formula	space group	system	theory	mean atomic volume [Å3/atom]	expt.
TaW3S5Te3	P3m1, trigonal	-	rev-vdW-DF2	20.9	-
AuAg	P2_1/m, monoclinic	-	DFT-HSE06	17.6	-
Sr3Cr2O8	R-3m	+0.75% uniaxial strain along [0001]	DFT-PBEsol	13.6	unstrained Sr3Cr2O8 (R-3m): volume 13.89 Å³/atom (diffraction)
CaCoZn3	Pm-3m, cubic	at 15 gigapascals	DFT-r2SCAN	16.3	-